Computed values

When α-quartz GeO2 in P3_221 is calculated with rigid-ion Morse (force field), the V/N is 17 Å³/atom. Measurements on it find a volume of 13.53 Å³/atom (diffraction).

When Pb3Ge5 in Pmm2 is calculated with GGA-PBEsol, the N(E) within ~0.2 eV of EF is 0.199 states/eV per atom.